[MS2] cubic perovskite ZrBaO3: calculated smallest direct band-gap energy E_g,dir = 3.74 eV [lab value: smallest direct gap 4.86 eV (cubic perovskite, UV-visible transmittance)]
[HSE06] strontium hexaferrite (Fe12SrO19): calculated smallest direct band-gap energy E_g,dir = 3.10 eV [lab value: smallest direct gap 1.7 eV]
[LAK] Sc3CrO6 [R-3]: calculated smallest direct band-gap energy E_g,dir = 3.20 eV
[PBEsol] half-Heusler CoTiSb: calculated smallest direct band-gap energy E_g,dir = 1.81 eV
[B3LYP] Cu3PS4 [Pmn2_1], at the r²SCAN equilibrium geometry: calculated smallest direct band-gap energy E_g,dir = 2.66 eV
[G₀W₀@r²SCAN, plus r²SCAN's shift by spin-orbit coupling] defect stannite In2HgTe4, structure relaxed with r2SCAN+rVV10: calculated smallest direct band-gap energy E_g,dir = 1.09 eV [lab value: band gap 0.9 eV (defect stannite, single crystal, 300 K, direct, E perpendicular to c, electroreflectance)]
[G₀W₀@r²SCAN] Pb2O3 [P2_1/c], at the r²SCAN equilibrium geometry: calculated smallest direct band-gap energy E_g,dir = 2.32 eV
[r2SCAN] YCd4O10B3 [Cm]: calculated smallest direct band-gap energy E_g,dir = 2.80 eV
[HSE06] GaLiS2 [Pna2_1]: calculated smallest direct band-gap energy E_g,dir = 4.23 eV [lab value: band gap 4.15 eV (orthorhombic Pna21, single crystal, optical absorption)]
[r²SCAN+D3] chalcopyrite AlCuTe2: calculated smallest direct band-gap energy E_g,dir = 1.75 eV [lab value: band gap 2.18 eV (single crystal, 80 K, absorption edge from transmission and reflection)]
[G₀W₀@r²SCAN] BiNaCs2Cl6 [Fm-3m], structure relaxed with r2SCAN+rVV10: calculated smallest direct band-gap energy E_g,dir = 6.37 eV
[B3LYP] Bi2Fe4O9 [Pbam], on the r2SCAN+U structure: calculated smallest direct band-gap energy E_g,dir = 3.48 eV [lab value: Bi2Fe4O9 (Pbam): smallest direct gap 2.8 eV (film, optical)]
[evGW0] Al14Ca12O33 [I-4], at the r²SCAN equilibrium geometry: calculated smallest direct band-gap energy E_g,dir = 4.28 eV [lab value: Al14Ca12O33 (I-43d): band gap 7.0 eV (stoichiometric insulating C12A7, approximate)]
[vdW-DF-cx] defect chalcopyrite Ga2ZnSe4: calculated smallest direct band-gap energy E_g,dir = 1.40 eV [lab value: band gap 2.2 eV (defect chalcopyrite, 298 K, approximate)]
[HSE06] CdNa2Ge2Se6 [Cc]: calculated smallest direct band-gap energy E_g,dir = 2.47 eV
[PBE0] barite-type CrBaO4, at the r²SCAN equilibrium geometry: calculated smallest direct band-gap energy E_g,dir = 5.18 eV [lab value: band gap 2.63 eV]
[r²SCAN0] beta-NaFeO2-type GaLiSe2, at the r²SCAN equilibrium geometry: calculated smallest direct band-gap energy E_g,dir = 4.16 eV [lab value: band gap 3.3 eV (powder, diffuse reflectance)]
[G₀W₀@r²SCAN, plus r²SCAN's shift by spin-orbit coupling] zinc-blende BAs, at the r²SCAN equilibrium geometry: calculated smallest direct band-gap energy E_g,dir = 4.09 eV [lab value: smallest direct gap 4.12 eV (298 K, ellipsometry)]
[G₀W₀@r²SCAN, plus r²SCAN's shift by spin-orbit coupling] defect chalcopyrite Ga2HgS4, at the r²SCAN equilibrium geometry: calculated smallest direct band-gap energy E_g,dir = 2.97 eV [lab value: smallest direct gap 2.85 eV (single crystal, 300 K, approximate, onset of direct transitions, Schottky barrier photosensitivity spectrum)]
[G₀W₀@r²SCAN] SnP2S6 [R3], structure relaxed with r2SCAN+rVV10: calculated smallest direct band-gap energy E_g,dir = 2.70 eV
[optB86b-vdW] CuLaOS [P4/nmm]: calculated smallest direct band-gap energy E_g,dir = 1.68 eV [lab value: band gap 3.14 eV (tetragonal layered CuLaOS-type, powder, optical absorption edge)]
[HSE06] BiTlTe2 [R-3m]: calculated smallest direct band-gap energy E_g,dir = 0.79 eV
[HSE06 with spin-orbit coupling] Pb2KCl5 [P2_1/c], structure relaxed with r2SCAN+rVV10 (remark: it relaxed far from the starting structure): calculated smallest direct band-gap energy E_g,dir = 4.06 eV [lab value: band gap 4.79 eV (monoclinic)]
[B3LYP] NaAsSe2 [Pbca], on the r2SCAN+rVV10 structure: calculated smallest direct band-gap energy E_g,dir = 2.09 eV [lab value: NaAsSe2 (Pc): optical gap 1.87 eV (roughly, from a Tauc plot that assumes a direct gap, at room temperature, by diffuse reflectance, on a powder)]